Relaxed structures from a DFT study of Ba on Al's site in MgAl2O4 (Fd-3m)

They can include metastable forms and reference structures, such as a clean host or a free molecule. Learned potentials proposed many of the starting structures, and made any amorphous part.

A periodic cell (Al23BaMg12O48, charge -1), relaxed in r2SCAN with forces of up to 0.23 eV/Å left:
84
Lattice="-8.0847 -4.0424 4.0424 -4.0424 4.0424 8.0847 -4.0424 8.0847 -4.0424" pbc="T T T"
Al -6.074 8.078 -2.009
O -5.907 6.152 -1.945
Al -3.939 6.188 -1.885
O -3.748 4.339 -1.649
O -9.874 4.003 -0.161
Al -7.995 4.044 -0.092
O -6.023 7.952 -0.103
Al -2.019 2.021 0.002
O -7.931 5.884 -0.009
Al -6.064 6.066 -0.001
O -4.2 6.25 0.01
O -3.925 1.897 0.118
O -6.103 4.181 0.097
Mg -11.203 4.872 0.92
Mg -7.11 1.011 1.009
Mg -7.106 9.092 0.984
O -8.366 7.794 1.68
O -7.924 4.078 1.779
O -3.939 0.097 1.914
O -2.141 1.909 1.921
Al -8.185 5.935 1.88
O -6.22 5.977 1.947
O -10.089 2.049 2.035
Al -4.041 2.018 2.019
Al -6.051 4.047 2.002
O -10.116 6.04 2.007
Al -9.981 0.123 2.142
O -5.94 2.13 2.115
O -4.142 3.941 2.121
O -8.117 -0.126 2.207
O -12.284 4.002 2.25
Mg -5.057 -1.011 3.06
Mg -9 3.223 3.124
Mg -5.017 7.078 3.062
O -8.378 5.644 3.746
O -10.449 7.793 3.757
O -8.214 -1.976 3.909
O -4.155 2.141 3.919
O -5.935 3.926 3.923
Al -10.245 5.934 3.937
O -9.915 -0.126 4.006
Al -8.079 -0.004 4.043
Al -6.061 2.018 4.035
Al -4.03 4.041 4.029
O -6.242 0.123 4.085
Al -12.217 4.044 4.129
Ba -8.067 8.04 4.066
O -7.951 1.97 4.172
O -10.345 4.077 4.2
O -12.134 5.883 4.193
O -7.794 10.471 4.33
Mg -11.115 1.01 5.012
Mg -7.079 4.997 5.044
Mg -11.142 9.092 5.018
O -8.039 0.123 5.88
O -3.928 4.153 5.938
O -10.176 5.977 5.902
Al -6.168 -0.111 5.956
O -6.146 1.875 5.977
O -12.026 4.181 6.021
Al -14.132 8.079 6.049
Al -8.088 2.018 6.063
Al -10.122 4.046 6.072
Al -12.125 6.066 6.06
O -5.981 6.213 6.142
O -12.227 7.951 6.102
O -10.009 2.129 6.182
O -8.2 3.926 6.188
O -14.069 6.153 6.217
Mg -9.062 -1.011 7.067
Mg -5.037 3.065 7.086
Mg -9.062 7.077 7.109
O -12.114 6.249 7.923
O -8.205 2.141 7.968
O -10.002 3.941 7.981
Al -10.105 2.019 8.082
Al -8.094 4.04 8.094
O -10.209 0.097 8.183
O -12.005 1.898 8.198
O -6.186 4.153 8.195
Al -14.009 6.187 8.183
O -13.779 4.339 8.375
O -10.203 1.909 9.982
Al -12.122 2.021 10.104

A periodic cell (Al23BaMg12O48, charge +1), relaxed in r2SCAN with forces of up to 0.12 eV/Å left:
84
Lattice="-8.0847 -4.0424 4.0424 -4.0424 4.0424 8.0847 -4.0424 8.0847 -4.0424" pbc="T T T"
O -5.895 6.151 -1.941
Al -3.953 6.201 -1.885
O -3.779 4.315 -1.748
O -9.915 3.993 -0.14
Al -8.017 4.042 -0.072
O -5.998 7.949 -0.109
Al -2.027 2.026 0.001
O -7.95 5.906 0.012
Al -6.063 6.064 -0.003
O -4.178 6.223 -0.017
O -3.924 1.903 0.113
O -6.129 4.179 0.105
Mg -11.19 4.964 0.932
Mg -7.062 1.014 1.016
Mg -7.07 9.116 0.969
O -7.945 4.088 1.824
O -8.333 7.82 1.782
O -3.931 0.098 1.906
O -2.142 1.906 1.912
Al -8.173 5.929 1.873
O -6.231 5.975 1.94
Al -2.033 0.001 2.019
O -10.121 2.01 2.002
Al -4.04 2.02 2.02
Al -6.049 4.041 2.018
O -10.086 6.079 2.036
O -5.938 2.133 2.125
O -4.149 3.942 2.129
O -8.129 -0.106 2.179
Al -9.967 0.105 2.151
O -12.264 3.995 2.209
Mg -5.06 -1.014 3.015
Mg -5.002 7.051 3.025
Mg -9.016 3.124 3.107
O -8.356 5.762 3.768
O -10.355 7.817 3.788
O -8.22 -1.935 3.902
O -4.154 2.136 3.926
O -5.945 3.923 3.932
Al -10.254 5.927 3.948
O -9.944 -0.106 3.992
Al -8.077 -0.003 4.045
Al -6.052 2.014 4.038
Al -4.033 4.041 4.033
O -6.21 0.104 4.099
Al -12.198 4.042 4.109
Ba -8.069 8.035 4.078
O -7.945 1.931 4.177
O -10.301 4.088 4.177
O -12.113 5.905 4.174
O -7.821 10.36 4.303
Mg -11.107 1.013 5.061
Mg -7.051 4.995 5.071
Mg -11.159 9.117 5.053
Al -6.179 -0.092 5.945
O -8.026 0.104 5.91
O -3.936 4.158 5.946
O -10.182 5.976 5.89
O -6.142 1.852 5.981
O -12.018 4.179 5.995
Al -8.085 2.014 6.071
Al -10.105 4.04 6.074
Al -12.126 6.065 6.06
O -5.985 6.241 6.137
O -12.232 7.95 6.127
O -9.998 2.134 6.184
O -8.191 3.923 6.177
O -14.064 6.153 6.228
Mg -9.107 -1.013 7.063
Mg -5.062 3.069 7.062
Mg -9.101 7.048 7.126
O -12.14 6.222 7.945
O -8.198 2.137 7.968
O -9.994 3.943 7.973
Al -10.104 2.02 8.082
Al -8.089 4.04 8.089
O -10.216 0.098 8.192
O -12.011 1.904 8.198
O -6.177 4.159 8.187
Al -14.01 6.195 8.168
O -13.88 4.312 8.342
O -10.211 1.906 9.98
Al -10.105 0.001 10.09
Al -12.123 2.026 10.095

A periodic cell (Al23BaMg12O48, charge +1, atomic moments summing to 1.8 μB), relaxed in r2SCAN with forces of up to 0.23 eV/Å left:
84
Lattice="-8.0847 -4.0424 4.0424 -4.0424 4.0424 8.0847 -4.0424 8.0847 -4.0424" pbc="T T T"
O -5.896 6.156 -1.941
Al -3.958 6.218 -1.897
O -3.797 4.31 -1.726
O -9.906 4.01 -0.14
Al -8.016 4.042 -0.071
O -5.997 7.95 -0.106
Al -2.03 2.023 0.002
O -7.948 5.908 0.018
Al -6.063 6.063 -0.002
O -4.179 6.221 -0.021
O -3.925 1.902 0.114
O -6.129 4.178 0.103
Mg -11.19 4.965 0.934
Mg -7.06 1.016 1.011
Mg -7.059 9.128 0.958
O -8.322 7.821 1.75
O -7.946 4.071 1.815
O -3.928 0.097 1.908
O -2.143 1.909 1.913
Al -8.168 5.908 1.888
O -6.23 5.972 1.94
Al -2.029 0.004 2.021
O -10.125 1.995 1.998
Al -4.04 2.019 2.019
Al -6.053 4.037 2.017
O -10.082 6.092 2.041
Al -9.974 0.1 2.148
O -5.937 2.131 2.125
O -4.152 3.942 2.129
O -8.13 -0.102 2.173
O -12.263 4.01 2.218
Mg -5.055 -1.017 3.015
Mg -4.991 7.037 3.012
Mg -9.017 3.124 3.107
O -8.353 5.725 3.77
O -10.379 7.821 3.802
O -8.222 -1.931 3.901
O -4.155 2.137 3.924
O -5.943 3.919 3.932
O -9.95 -0.102 3.993
Al -8.078 -0.003 4.044
Al -6.051 2.016 4.037
Al -4.034 4.04 4.034
Al -10.237 5.907 3.954
O -6.208 0.1 4.096
Al -12.196 4.042 4.108
Ba -8.071 8.047 4.062
O -7.945 1.927 4.179
O -10.309 4.071 4.178
O -12.106 5.907 4.176
O -7.817 10.405 4.306
Mg -11.112 1.016 5.063
Mg -7.059 4.992 5.065
Mg -11.168 9.129 5.066
Al -6.178 -0.09 5.946
O -8.028 0.1 5.915
O -3.936 4.162 5.945
O -10.183 5.971 5.893
O -6.138 1.847 5.985
O -12.02 4.179 5.995
Al -8.086 2.016 6.073
Al -10.107 4.036 6.071
Al -12.126 6.065 6.061
O -5.989 6.245 6.135
O -12.23 7.951 6.128
O -9.998 2.13 6.186
O -8.191 3.919 6.18
O -14.065 6.156 6.228
Mg -9.108 -1.017 7.069
Mg -5.057 3.075 7.067
Mg -9.112 7.036 7.134
O -12.144 6.22 7.944
O -8.199 2.137 7.969
O -9.994 3.943 7.971
Al -10.104 2.02 8.083
Al -8.089 4.04 8.09
O -10.216 0.098 8.195
O -12.009 1.902 8.198
O -6.178 4.162 8.187
Al -14.02 6.217 8.165
O -13.853 4.31 8.326
O -10.211 1.909 9.98
Al -10.103 0.004 10.094
Al -12.122 2.024 10.094

A periodic cell (Al23BaMg12O48, charge +3), relaxed in r2SCAN with forces of up to 0.22 eV/Å left:
84
Lattice="-8.0847 -4.0424 4.0424 -4.0424 4.0424 8.0847 -4.0424 8.0847 -4.0424" pbc="T T T"
Al -6.058 8.072 -2.027
O -5.857 6.128 -1.948
Al -3.924 6.269 -1.905
O -3.781 4.339 -1.536
O -9.945 4.026 -0.128
O -5.966 7.914 -0.12
Al -8.065 4.04 -0.028
Al -6.046 6.015 -0.006
O -4.145 6.225 -0.028
Al -2.012 1.993 0.059
O -6.185 4.122 0.096
O -7.933 5.971 0.13
O -3.892 1.876 0.154
Mg -6.908 9.221 0.906
Mg -7.099 1.014 1.005
Mg -11.125 5.071 0.957
O -10.107 1.825 1.826
O -3.91 0.053 1.914
O -7.96 4.051 1.855
O -6.141 5.821 1.902
O -2.128 1.872 1.955
Al -6.039 3.958 2.02
Al -8.009 5.893 2.003
O -9.909 6.259 2.02
O -8.209 -0.087 2.148
Al -4.028 1.973 2.052
O -5.936 2.078 2.134
O -4.146 3.89 2.144
O -12.205 4.025 2.197
Al -10.022 0.056 2.328
O -7.433 8.011 2.379
Mg -4.943 6.946 2.856
Mg -9.044 3.013 3.042
Mg -5.049 -1.015 3.051
O -6.381 8.185 3.39
O -8.328 5.81 3.811
O -10.532 7.805 3.785
O -8.216 -1.909 3.901
O -5.942 3.885 3.945
Al -10.234 5.864 3.915
Al -8.073 -0.003 4.044
O -4.154 2.104 3.952
Al -4.044 4.043 4.043
O -9.94 -0.126 4.081
Al -6.04 2 4.056
Al -12.186 4.045 4.098
O -10.284 4.063 4.117
O -12.096 5.907 4.139
O -6.18 0.087 4.174
O -7.944 1.905 4.172
O -7.864 10.329 4.287
Ba -8.514 8.038 4.537
Mg -11.132 0.992 5.103
Mg -7.036 5 5.056
Mg -11.274 9.225 5.101
O -8.107 0.124 5.909
O -3.953 4.2 5.941
O -10.176 5.998 5.857
Al -6.35 -0.043 5.995
O -6.131 1.798 6.017
O -12.003 4.215 5.961
Al -12.124 6.113 6.04
Al -8.14 2.048 6.055
Al -10.1 4.055 6.055
O -14.03 6.311 6.13
O -6.029 6.304 6.126
O -10.039 2.17 6.17
O -8.191 3.935 6.162
O -12.22 8.008 6.177
Mg -5.047 3.069 7.048
Mg -9.147 -0.99 7.088
Mg -9.164 6.928 7.259
O -8.237 2.163 7.937
O -12.26 6.155 7.927
O -9.999 3.991 7.952
Al -14.142 6.222 8.001
Al -10.136 2.069 8.07
Al -8.085 4.04 8.087
O -10.232 0.155 8.185
O -12.039 1.941 8.195
O -6.161 4.149 8.189
O -10.223 1.964 9.978
Al -10.106 0.086 10.078
Al -12.141 2.043 10.081

A periodic cell (Al23BaMg12O48, charge +3, atomic moments summing to 1.8 μB), relaxed in r2SCAN with forces of up to 0.35 eV/Å left:
84
Lattice="-8.0847 -4.0424 4.0424 -4.0424 4.0424 8.0847 -4.0424 8.0847 -4.0424" pbc="T T T"
Al -6.052 8.062 -2.027
O -5.851 6.108 -1.948
Al -3.934 6.225 -1.872
O -3.782 4.298 -1.475
O -9.969 4.007 -0.117
O -5.959 7.904 -0.132
Al -8.072 4.041 -0.02
Al -6.041 6.01 -0.005
O -4.132 6.229 -0.01
Al -2.004 1.99 0.073
O -6.199 4.115 0.107
O -7.937 5.969 0.126
O -3.89 1.871 0.162
Mg -6.893 9.218 0.883
Mg -7.1 1.009 1.008
Mg -11.112 5.088 0.979
O -10.138 1.802 1.809
O -3.906 0.046 1.916
O -7.972 4.071 1.88
O -6.128 5.814 1.902
O -2.121 1.863 1.965
Al -6.036 3.955 2.023
Al -7.988 5.928 1.991
O -8.216 -0.089 2.149
Al -4.026 1.968 2.055
O -5.939 2.074 2.134
O -4.144 3.883 2.144
O -9.89 6.282 2.053
O -12.191 3.996 2.183
O -7.416 7.986 2.329
Al -10.039 0.037 2.35
Mg -4.922 6.95 2.84
Mg -9.065 2.997 3.031
Mg -5.051 -1.01 3.053
O -6.356 8.197 3.354
O -8.301 5.789 3.832
O -10.593 7.847 3.785
O -8.203 -1.918 3.902
O -5.937 3.884 3.943
Al -10.259 5.91 3.928
Al -8.07 -0.004 4.042
O -4.154 2.103 3.953
Al -4.04 4.043 4.039
O -9.923 -0.139 4.1
Al -6.041 1.998 4.053
Al -12.181 4.046 4.094
O -10.269 4.094 4.104
O -12.111 5.905 4.127
O -6.179 0.089 4.18
O -7.946 1.913 4.16
O -7.883 10.343 4.266
Ba -8.494 8.047 4.51
Mg -11.127 0.976 5.1
Mg -7.008 4.979 5.083
Mg -11.282 9.22 5.098
O -8.125 0.136 5.895
O -3.952 4.2 5.937
O -10.175 6.02 5.85
Al -6.371 -0.024 6.009
O -6.142 1.814 6.009
Al -8.152 2.049 6.048
Al -10.098 4.065 6.05
O -11.99 4.227 5.954
Al -12.126 6.12 6.036
O -14.033 6.317 6.119
O -6.018 6.287 6.14
O -10.047 2.178 6.163
O -8.194 3.938 6.163
O -12.233 8.015 6.192
Mg -5.072 3.089 7.023
Mg -9.146 -0.975 7.083
Mg -9.154 6.94 7.26
O -8.246 2.169 7.935
O -10.001 3.996 7.948
O -12.258 6.156 7.932
Al -14.127 6.192 7.982
Al -10.14 2.073 8.068
Al -8.089 4.041 8.09
O -10.233 0.161 8.183
O -12.042 1.943 8.194
O -6.16 4.144 8.194
O -10.223 1.968 9.981
Al -10.11 0.089 10.076
Al -12.138 2.045 10.082

A periodic cell (Al23BaMg12O48, atomic moments summing to 0.9 μB), relaxed in r2SCAN with forces of up to 0.64 eV/Å left:
84
Lattice="-8.0847 -4.0424 4.0424 -4.0424 4.0424 8.0847 -4.0424 8.0847 -4.0424" pbc="T T T"
O -5.901 6.153 -1.943
Al -3.949 6.2 -1.891
O -3.769 4.325 -1.707
O -9.892 4.002 -0.15
Al -8.006 4.043 -0.081
O -6.009 7.951 -0.105
Al -2.023 2.024 0
O -7.94 5.897 0.006
Al -6.063 6.066 -0.002
O -4.187 6.233 -0.008
O -3.925 1.901 0.115
O -6.116 4.181 0.1
Mg -11.196 4.921 0.927
Mg -7.081 1.014 1.014
Mg -7.085 9.107 0.974
O -8.344 7.809 1.731
O -7.935 4.079 1.8
O -3.934 0.097 1.911
O -2.142 1.908 1.915
Al -8.177 5.928 1.884
O -6.225 5.974 1.943
Al -2.032 -0.002 2.026
O -10.107 2.026 2.016
Al -4.04 2.019 2.019
Al -6.05 4.042 2.009
O -10.1 6.062 2.024
Al -9.976 0.112 2.147
O -5.938 2.132 2.121
O -4.146 3.942 2.126
O -8.125 -0.114 2.191
O -12.273 4.003 2.232
Mg -5.059 -1.014 3.035
Mg -5.008 7.061 3.04
Mg -9.009 3.17 3.114
O -8.364 5.693 3.76
O -10.398 7.808 3.779
O -8.216 -1.953 3.906
O -4.154 2.138 3.922
O -5.94 3.922 3.927
Al -10.241 5.926 3.945
O -9.932 -0.113 3.998
Al -8.078 -0.003 4.045
Al -6.056 2.014 4.038
Al -4.032 4.04 4.032
O -6.224 0.11 4.095
Al -12.206 4.043 4.118
Ba -8.079 8.038 4.053
O -7.949 1.949 4.174
O -10.324 4.079 4.188
O -12.118 5.897 4.184
O -7.808 10.427 4.316
Mg -11.109 1.014 5.042
Mg -11.151 9.108 5.039
Mg -7.067 4.993 5.056
O -8.029 0.111 5.898
O -3.932 4.158 5.942
O -10.179 5.975 5.898
Al -6.171 -0.101 5.952
O -6.143 1.862 5.981
O -12.024 4.181 6.008
Al -8.086 2.014 6.067
Al -10.114 4.042 6.073
Al -12.125 6.066 6.061
O -5.985 6.229 6.138
O -12.228 7.951 6.115
O -10.002 2.132 6.185
O -8.196 3.922 6.184
O -14.067 6.154 6.223
Mg -9.088 -1.014 7.065
Mg -5.049 3.069 7.075
Mg -9.084 7.06 7.117
O -12.132 6.233 7.937
O -8.201 2.138 7.969
O -9.998 3.942 7.977
Al -10.104 2.02 8.083
Al -8.092 4.04 8.092
O -10.212 0.098 8.189
O -12.009 1.901 8.198
O -6.182 4.158 8.191
Al -14.016 6.198 8.174
O -13.835 4.324 8.354
O -10.208 1.908 9.981
Al -10.097 -0.001 10.092
Al -12.123 2.024 10.099

A periodic cell (Al23BaMg12O48, charge +2, atomic moments summing to 0.9 μB), relaxed in r2SCAN with forces of up to 0.42 eV/Å left:
84
Lattice="-8.0847 -4.0424 4.0424 -4.0424 4.0424 8.0847 -4.0424 8.0847 -4.0424" pbc="T T T"
O -5.891 6.143 -1.935
Al -3.968 6.196 -1.862
O -3.814 4.277 -1.756
O -9.936 3.986 -0.116
Al -8.027 4.036 -0.055
O -5.988 7.941 -0.108
Al -2.036 2.019 0.015
O -7.963 5.908 0.025
Al -6.068 6.058 0.007
O -4.173 6.207 -0.011
O -3.931 1.896 0.123
O -6.147 4.174 0.119
Mg -7.042 9.139 0.94
Mg -7.052 1.005 1.025
Mg -11.186 4.999 0.952
O -8.323 7.837 1.756
O -3.932 0.091 1.914
O -2.148 1.901 1.921
O -7.967 4.086 1.854
Al -8.167 5.92 1.879
O -6.245 5.972 1.946
Al -2.037 0 2.022
O -10.154 1.97 1.985
Al -4.048 2.016 2.027
Al -6.058 4.031 2.032
O -5.947 2.129 2.135
O -4.163 3.94 2.141
O -10.069 6.1 2.069
O -8.145 -0.104 2.17
Al -9.984 0.071 2.156
O -12.255 3.986 2.202
Mg -5.065 -1.017 3.011
Mg -4.985 7.02 3.005
Mg -9.036 3.072 3.102
O -8.336 5.789 3.802
O -10.38 7.837 3.815
O -8.227 -1.924 3.912
O -4.164 2.134 3.931
O -5.955 3.915 3.944
O -9.969 -0.104 3.995
Al -8.092 -0.005 4.047
Al -6.058 2.011 4.041
Al -4.04 4.036 4.042
Al -10.259 5.922 3.972
Ba -8.1 8.08 4.033
O -6.212 0.091 4.102
Al -12.193 4.036 4.111
O -7.952 1.913 4.187
O -10.284 4.088 4.172
O -12.113 5.907 4.175
O -7.841 10.375 4.298
Mg -11.114 1.005 5.087
Mg -7.043 4.985 5.096
Mg -11.197 9.138 5.095
Al -6.198 -0.087 5.94
O -8.036 0.09 5.926
O -10.192 5.971 5.894
O -6.147 1.833 5.991
O -12.019 4.174 5.991
O -3.942 4.156 5.956
Al -8.098 2.011 6.08
Al -10.106 4.03 6.081
Al -12.132 6.057 6.07
O -5.988 6.236 6.15
O -12.246 7.941 6.15
O -10.003 2.129 6.192
O -8.195 3.915 6.183
O -14.073 6.143 6.248
Mg -5.097 3.091 7.041
Mg -9.127 -1.017 7.074
Mg -9.133 7.02 7.153
O -8.207 2.134 7.974
O -9.998 3.939 7.976
O -12.15 6.207 7.965
Al -10.112 2.015 8.091
Al -8.097 4.036 8.098
O -10.224 0.091 8.207
O -12.016 1.896 8.208
O -6.182 4.156 8.197
Al -14.001 6.196 8.171
O -13.893 4.277 8.325
O -10.218 1.901 9.991
Al -10.116 0 10.101
Al -12.125 2.018 10.102

A periodic cell (Al23BaMg12O48, charge +2, atomic moments summing to 2.7 μB), relaxed in r2SCAN with forces of up to 0.43 eV/Å left:
84
Lattice="-8.0847 -4.0424 4.0424 -4.0424 4.0424 8.0847 -4.0424 8.0847 -4.0424" pbc="T T T"
O -5.885 6.147 -1.941
Al -3.964 6.199 -1.874
O -3.805 4.278 -1.749
O -9.93 3.99 -0.123
Al -8.021 4.041 -0.063
O -5.981 7.946 -0.115
Al -2.029 2.023 0.007
O -7.958 5.915 0.019
Al -6.061 6.063 -0.002
O -4.165 6.211 -0.02
O -3.923 1.901 0.116
O -6.142 4.18 0.112
Mg -11.177 5.005 0.946
Mg -7.037 9.144 0.933
Mg -7.045 1.009 1.018
O -7.961 4.093 1.846
O -8.315 7.849 1.752
O -3.924 0.095 1.908
O -2.14 1.905 1.914
Al -8.159 5.928 1.872
O -6.238 5.977 1.939
Al -2.03 0.004 2.015
O -10.15 1.972 1.974
Al -4.04 2.019 2.019
Al -6.05 4.035 2.024
O -5.939 2.134 2.126
O -4.155 3.944 2.132
O -10.059 6.109 2.065
O -8.134 -0.1 2.165
Al -9.971 0.076 2.152
O -12.247 3.99 2.194
Mg -5.059 -1.011 3.003
Mg -4.973 7.023 2.995
Mg -9.03 3.077 3.094
O -8.326 5.773 3.797
O -10.374 7.849 3.808
O -8.219 -1.921 3.905
O -4.157 2.139 3.923
O -5.946 3.92 3.934
O -9.959 -0.1 3.99
Al -8.081 -0.002 4.042
Al -6.052 2.016 4.032
Al -4.032 4.041 4.034
Al -10.252 5.928 3.964
Ba -8.089 8.07 4.037
O -6.204 0.097 4.097
Al -12.187 4.041 4.102
O -7.946 1.917 4.177
O -10.278 4.093 4.163
O -12.105 5.914 4.166
O -7.84 10.378 4.284
Mg -11.106 1.008 5.079
Mg -7.03 4.982 5.093
Mg -11.191 9.144 5.087
Al -6.187 -0.076 5.936
O -8.027 0.097 5.92
O -3.934 4.161 5.948
O -10.185 5.977 5.885
O -6.143 1.843 5.981
O -12.011 4.18 5.981
Al -8.091 2.016 6.072
Al -10.099 4.035 6.073
Al -12.125 6.063 6.062
O -5.981 6.242 6.142
O -12.238 7.946 6.143
O -9.998 2.134 6.184
O -8.189 3.92 6.177
O -14.065 6.148 6.239
Mg -5.089 3.094 7.035
Mg -9.121 -1.011 7.065
Mg -9.129 7.023 7.151
O -8.2 2.139 7.966
O -9.992 3.944 7.968
O -12.144 6.211 7.958
Al -10.104 2.019 8.083
Al -8.09 4.041 8.091
O -10.216 0.095 8.199
O -12.008 1.901 8.201
O -6.175 4.161 8.189
Al -13.998 6.199 8.159
O -13.875 4.278 8.318
O -10.21 1.905 9.983
Al -10.109 0.005 10.094
Al -12.116 2.023 10.095

A periodic cell (Al23BaMg12O48, charge -3), relaxed in r2SCAN with forces of up to 0.43 eV/Å left:
84
Lattice="-8.0847 -4.0424 4.0424 -4.0424 4.0424 8.0847 -4.0424 8.0847 -4.0424" pbc="T T T"
Al -6.083 8.079 -1.98
O -5.906 6.185 -1.907
Al -3.898 6.226 -1.849
O -3.709 4.412 -1.636
O -9.809 4.031 -0.189
Al -7.94 4.041 -0.144
O -6.066 7.967 -0.061
Al -1.991 2.001 0.01
O -7.909 5.862 -0.042
Al -6.061 6.062 -0.001
O -4.214 6.262 0.038
O -3.914 1.899 0.121
O -6.056 4.157 0.058
Mg -11.233 4.758 0.89
Mg -7.126 1.011 1.007
Mg -7.165 9.095 1.076
O -8.413 7.711 1.637
O -7.895 4.05 1.725
Al -8.223 5.896 1.845
O -3.948 0.101 1.915
O -2.142 1.91 1.93
O -6.217 5.939 1.905
O -10.178 5.989 1.945
Al -4.04 2.019 2.02
Al -6.04 4.045 1.977
Al -9.98 0.135 2.143
O -10.027 2.094 2.096
O -5.938 2.129 2.109
O -4.133 3.938 2.125
O -8.106 -0.137 2.216
O -12.313 4.031 2.315
Mg -5.049 -1.014 3.083
Mg -5.117 7.071 3.124
Mg -8.973 3.325 3.151
O -8.473 5.559 3.65
O -10.487 7.711 3.711
O -8.178 -1.981 3.945
O -4.166 2.14 3.919
O -5.955 3.946 3.915
Al -10.279 5.897 3.9
O -9.907 -0.137 4.017
Al -8.082 -0.002 4.041
Al -6.089 2.038 4.03
Al -4.045 4.041 4.046
O -6.257 0.134 4.066
O -7.986 1.977 4.138
Ba -8.073 8.089 4.051
Al -12.267 4.041 4.184
O -10.399 4.05 4.229
O -12.166 5.862 4.214
O -7.692 10.607 4.431
Mg -11.117 1.01 4.998
Mg -7.111 5.146 5.013
Mg -11.048 9.095 4.96
Al -6.185 -0.136 5.939
O -8.058 0.134 5.866
O -6.213 1.901 5.91
O -10.218 5.939 5.906
Al -8.094 2.038 6.034
O -3.914 4.136 5.956
Al -14.104 8.079 6.041
Al -10.147 4.045 6.084
O -12.066 4.157 6.067
Al -12.125 6.062 6.062
O -12.184 7.967 6.057
O -10.015 2.129 6.185
O -8.209 3.946 6.169
O -14.031 6.185 6.218
O -5.909 6.18 6.215
Mg -9 7.071 7.007
Mg -9.041 -1.014 7.074
Mg -5.011 2.935 7.113
O -12.085 6.262 7.91
O -8.205 2.14 7.958
O -9.999 3.938 7.991
Al -10.104 2.019 8.083
Al -8.078 4.041 8.079
O -10.209 0.101 8.177
O -12.002 1.899 8.209
O -6.168 4.136 8.209
Al -13.972 6.226 8.225
O -13.76 4.412 8.415
O -10.193 1.91 9.982
Al -12.114 2.001 10.133

A periodic cell (Al23BaMg12O48, charge -2, atomic moments summing to 0.4 μB), relaxed in r2SCAN with forces of up to 0.11 eV/Å left:
84
Lattice="-8.0847 -4.0424 4.0424 -4.0424 4.0424 8.0847 -4.0424 8.0847 -4.0424" pbc="T T T"
Al -6.079 8.073 -1.995
O -5.905 6.159 -1.93
Al -3.913 6.205 -1.865
O -3.739 4.372 -1.654
O -9.835 4.013 -0.178
Al -7.966 4.039 -0.122
O -6.048 7.953 -0.083
Al -1.999 2.006 0.008
O -7.92 5.868 -0.028
Al -6.064 6.059 -0.003
O -4.209 6.252 0.024
O -3.916 1.895 0.122
O -6.078 4.165 0.075
Mg -11.222 4.801 0.901
Mg -7.119 1.009 1.009
Mg -7.138 9.093 1.016
O -7.909 4.064 1.747
O -8.383 7.753 1.662
O -3.944 0.096 1.914
O -2.141 1.906 1.928
Al -8.211 5.916 1.86
O -6.222 5.959 1.923
Al -4.04 2.018 2.019
Al -6.047 4.046 1.989
O -10.157 6.015 1.963
Al -9.99 0.117 2.133
O -10.053 2.065 2.073
O -5.94 2.129 2.109
O -4.138 3.94 2.122
O -8.117 -0.135 2.209
O -12.301 4.012 2.288
Mg -5.055 -1.015 3.073
Mg -8.988 3.279 3.137
Mg -5.07 7.068 3.101
O -8.445 5.601 3.683
O -10.478 7.742 3.736
O -8.191 -1.98 3.931
O -4.165 2.14 3.917
O -5.949 3.94 3.919
Al -10.269 5.91 3.908
O -9.912 -0.135 4.006
Al -8.082 -0.003 4.039
Al -6.081 2.031 4.029
Al -4.04 4.039 4.037
O -6.251 0.129 4.074
O -7.973 1.975 4.148
Ba -8.09 8.077 4.05
Al -12.247 4.036 4.16
O -10.379 4.062 4.215
O -12.157 5.863 4.206
O -7.729 10.552 4.391
Mg -11.113 1.007 5.002
Mg -7.101 5.095 5.018
Mg -11.104 9.094 4.98
Al -6.177 -0.123 5.947
O -8.049 0.131 5.868
O -6.187 1.889 5.932
O -3.922 4.135 5.948
O -10.197 5.961 5.9
Al -8.092 2.032 6.041
O -12.049 4.164 6.048
Al -14.12 8.074 6.044
Al -10.134 4.046 6.077
Al -12.127 6.059 6.061
O -12.206 7.954 6.075
O -10.013 2.13 6.182
O -8.203 3.942 6.173
O -14.058 6.159 6.221
O -5.932 6.187 6.193
Mg -9.046 -1.013 7.069
Mg -5.026 2.989 7.104
Mg -9.027 7.066 7.064
O -12.1 6.254 7.915
O -8.207 2.141 7.957
O -10.001 3.941 7.984
Al -10.105 2.018 8.081
Al -8.085 4.039 8.083
O -10.209 0.096 8.179
O -12.003 1.895 8.206
O -6.176 4.139 8.204
Al -13.989 6.205 8.211
O -13.785 4.377 8.385
O -10.196 1.905 9.98
Al -12.116 2.004 10.123
